Simulation summary

MACE-MPA-0 (machine-learned potential) gives In2 O1 Te1 (space group Ima2) (remark: doubtful: it relaxed to a cell whose proportions differ from the given one's by over 8%; without LO-TO splitting) a highest optical phonon frequency at Γ of 436 cm^-1. HSE06@PBE gives Ca1 Hf1 O6 Sr1 Zr1 (space group F4̄3m) a calculated band-gap energy of 5.4 eV. PET-OMat-S (machine-learned potential) gives Al3 As2 P1 (space group Cc) a polycrystalline longitudinal elastic wave velocity vl of 6.298 km/s, a polycrystalline transverse sound velocity of 3.599 km/s and a θD from elastic constants of 421.1 K. PBEsol gives Ta2Mo3Co3 (space group Amm2) (remark: doubtful: it includes the strain energy of another functional's geometry) a formation enthalpy of 0.2 eV atom⁻¹. HSE06@PBE gives Zn3SeTe2 (space group P3m1) (+2% biaxial strain in the (0001) plane) a calculated minimum direct band gap of 1.470 eV. r2SCAN gives MgGeN2 (space group P3m1) an isotropic shear modulus μ (Hill approximation) of 78.94 GPa, an isotropic Young's modulus in the Voigt–Reuss–Hill (VRH) scheme of 200.3 GPa, a second-order elastic constant C11 of 270.4 GPa, a second-order elastic constant C12 of 98.81 GPa and a second-order elastic constant C13 of 67.13 GPa. revPBE gives intermetallic Mn₄Pd₂AlBi (space group Cm) (remark: not the ground state) an electronic density of states near the Fermi level (within about 0.2 eV) of 0.758 states/eV per atom, a spin polarisation near the Fermi level of -48.30 % and a largest atomic spin magnetic moment of 3.985 μ_B. PBEsol predicts that NaLiCu2Se2 (space group Immm) (+2% biaxial strain in the (001) plane, other dimensions held) has a strain energy of 2.736 meV atom⁻¹ and a mean in-plane normal stress in the tension-positive convention of 0.846 GPa. PBEsol gives sodium ferrite (space group C2/m) (-2% (001) biaxial strain) (remark: doubtful) a lattice parameter b of 2.891 angstrom, an average nearest-neighbor distance of 2.067 angstrom, a minimum first-shell distance around O of 1.979 angstrom and a longest O–X distance (X = first-shell neighbor) of 2.081 angstrom. Experiment gives SiO2 (P41212) a volume of 14.27 Å³/atom (296 K, diffraction). PBE+D3(BJ) predicts that α-cristobalite silicon(IV) oxide has a mean atomic volume of 14 Å^3/atom. When ZnO (P63mc) is measured, the Young's modulus is 123 GPa. When ZnO (zincite, P63mc) is measured, the shear modulus is 46.8 GPa (298 K, isotropic average). LDA gives zinc monoxide (space group F4̄3m) an isotropic shear modulus μ (Hill approximation) of 42.38 GPa, an isotropic Young's modulus in the Voigt–Reuss–Hill (VRH) scheme of 117.0 GPa, a second-order elastic constant C11 of 190.2 GPa, a second-order elastic constant C12 of 149.3 GPa and a second-order elastic constant C44 of 68.67 GPa. PBE gives ordered Ge₀.₁₂₅Si₀.₈₇₅C (space group P3m1) a second-order elastic constant C13 of 49.46 GPa, a second-order elastic constant C33 of 521.6 GPa, a second-order elastic constant C44 of 152.7 GPa, a ν_VRH of 0.163, a HV (empirical estimate) of 27.26 GPa and a polycrystalline longitudinal elastic wave velocity vl of 11.25 km/s. SevenNet-0 (machine-learned potential) gives InB3Al2N6 (space group P3m1) a second-order elastic constant C44 of 71.67 GPa, a ν_VRH of 0.324, a polycrystalline longitudinal elastic wave velocity vl of 8.219 km/s, a polycrystalline transverse sound velocity of 4.195 km/s and a θD from elastic constants of 673.5 K. LDA gives intermetallic Fe₃Pd₄Pt (space group I4/mmm) (lattice fixed to that of Fe₃Co₄Pt) an electronic density of states near the Fermi level (within about 0.2 eV) of 1.215 states/eV per atom, a spin polarisation near the Fermi level of -31.46 % and a largest atomic spin magnetic moment of 2.630 μ_B. r2SCAN+rVV10 predicts that YGa3N4 (space group Cmmm) (remark: doubtful) has an electronic density of states near the Fermi level (within about 0.2 eV) of 0.023 states/eV per atom. In the lab, BaTiO3 (Pm-3m) shows a bulk modulus of 200 GPa (cubic perovskite). r2SCAN predicts that cubic perovskite barium metatitanate has a bulk elastic modulus of 183 GPa. r2SCAN predicts that PrTiO2S (space group P4/mmm) (remark: not the ground state) has a net spin moment of 0.5 μ_B/atom. PBE predicts that Pt2GeSi (space group Pmc21) (-4.5% uniaxial strain along [010]) has a mean atomic volume of 16 Å^3/atom. In experiments on KCl (Fm-3m) at ambient pressure, the volume is 30.94 Å³/atom (diffraction). r2SCAN predicts that rock-salt muriate of potash (space group Fm3̄m) (at 4 GPa) has a mean atomic volume of 27 Å^3/atom. MS2 gives I1 Nb1 Sb1 (space group P3m1) an electronic density of states near the Fermi level (within about 0.2 eV) of 0.833 states/eV per atom and an avg. Fermi velocity vF of 3.544 10⁵ m/s. Experiment gives unstrained Co1 Ge1 Na2 O4 (phase not stated) an ordered moment of 3 μB (for Co, 1.2 K). PBEsol gives Co1 Ge1 Na2 O4 (space group Pmn2₁) (+2% (100) biaxial strain) a largest atomic spin magnetic moment of 2.495 μ_B, a strain energy of 4.373 meV atom⁻¹ and a mean in-plane normal stress in the tension-positive convention of 2.835 GPa. HSE06@PBE predicts that C1 O4 Si1 (space group P2) (+4.5% (001) biaxial strain) has a calculated band-gap energy of 8.1 eV. PET-MAD-S 1.6 (machine-learned potential) gives C1 N4 Ti3 V2 (space group R3m) (shear strain of +5.4% between the [0001] and [11̄00] directions) a strain energy of 16.31 meV atom⁻¹ and a shear stress of 10.63 GPa. PBE gives PbSiGe6 (space group Amm2) a longest Si–X distance (X = first-shell neighbor) of 2.527 angstrom.